DFT results

1. Y4Bi3Sb [Cmmm]: DFT (r2SCAN) D(E) averaged from about 0.2 eV below to about 0.2 eV above E_F 0.111 states/eV per atom
2. Cd₆S₃SeTe₂ [C2/m, no. 12]: PET-OMat-S (machine-learned potential) lowest ω_opt(Γ) (< 0 if imaginary) -48.19 cm⁻¹
3. Sn2Sc2S5 [P-3m1]: r2SCAN+rVV10 lowest ω_opt(Γ) (< 0 if imaginary) 45.69 cm⁻¹
4. NbMo5PtAl [Pmm2]: DFT-PBEsol electron-phonon resistivity at 300 K 76 μΩ-cm
5. CdZnSn₂O₆ [R3, no. 146]: MACE-MPA-0 (machine-learned potential) mean atomic volume 13 Å3/atom
6. HgS [P42/mnm]: Stillinger-Weber (force field) mean atomic volume 27 Å3/atom; vs measured: HgS (F-43m): volume 25.05 Å³/atom (diffraction)
7. PdZrF₆ [R3̄, no. 148]: DFT-PBEsol lowest ω_opt(Γ) (< 0 if imaginary) 16.63 cm⁻¹
8. Sr₂Ir₂GaGe [P4mm, no. 99]: DFT (r2SCAN) D(E) averaged from about 0.2 eV below to about 0.2 eV above E_F 0.484 states/eV per atom
9. chalcopyrite ZnSnSb₂, -0.75% biaxial strain in the (110) plane: GAM E_strained − E_unstrained 1.035 meV/atom, average in-plane stress (σ_xx + σ_yy)/2 (tensile > 0) -0.569 GPa
10. CaZn3SeTe3 [R3m]: DFT-PBEsol lowest ω_opt(Γ) (< 0 if imaginary) 18.07 cm⁻¹
11. Ta₂WTi [F4̄3m, no. 216]: DFT (LDA) mean atomic volume 16 Å3/atom
12. Ni₂AgCuIn₂ [P3m1, no. 156], -1% biaxial strain in the (11-20) plane: DFT (r2SCAN) lowest ω_opt(Γ) (< 0 if imaginary) 76.19 cm⁻¹
13. NbRu3 [I4/mmm], on the lattice of NbAl3: hybrid DFT (HSE06) D(E) averaged from about 0.2 eV below to about 0.2 eV above E_F 1.039 states/eV per atom, Fermi-surface average of v_F 4.423 10⁵ m/s
14. TiTaZn₂ [P4/mmm, no. 123]: HISS D(E) averaged from about 0.2 eV below to about 0.2 eV above E_F 0.348 states/eV per atom, electron spin polarization in an energy window around E_F -0.77 %, largest atomic spin magnetic moment 0.992 μB
15. Te [P3₁21, no. 152], -0.5% uniaxial strain along [0001]: mBJ calculated band gap 0.8 eV; vs measured: unstrained Te (P3121): band gap 0.33 eV (298 K)
16. ZrPt₂SSe₅ [P3m1, no. 156], +2.25% uniaxial strain along [0001]: HSE06+D3(BJ) calculated band gap 0.0 eV